| Formula | Space group | Case | lab value | Theory | Remark | Result |
|---|---|---|---|---|---|---|
| CaNiGa6 | P4/mmm | - | - | r2SCAN meta-GGA | - | calculated E_gap 0.00 eV |
| In₃GaTa₄O₁₆ | C2, no. 5 | on the lattice of In3GaV4O16 | - | HSE06 hybrid DFT | - | calculated minimum direct energy gap 5.875 eV |
| WCu₅ | Amm2, no. 38 | - | - | DFT (PBEsol) | - | cell volume per atom 12.3 A^3/atom |
| MnCu₄S₅ | I4̄, no. 82 | - | - | DFT (PBEsol) | - | enthalpy of formation -0.34 eV per atom |
| Zn₄S₃Te | R3m, no. 160 | at 2 GPa | - | PBE0 | - | calculated minimum direct energy gap 1.899 eV |
| Ru2NiGa2 | I4mm | - | - | DFT-LDA | - | N(E) within ~0.2 eV of EF 1.310 states/eV per atom |
| SmCuGe | P4/nmm, no. 129 | - | - | DFT (PBEsol) | not the ground state | N(E) within ~0.2 eV of EF 3.519 states/eV per atom; spin polarization near EF 86.73 %; largest atomic spin magnetic moment 5.540 μ_B |
| UAuSb₂ | P4/nmm, no. 129 | - | saturation moment per atom = 0.2 μB (1.9 K, spontaneous magnetization) | r2SCAN+SOC | - | net magnetic moment μ 0.00 μB per atom |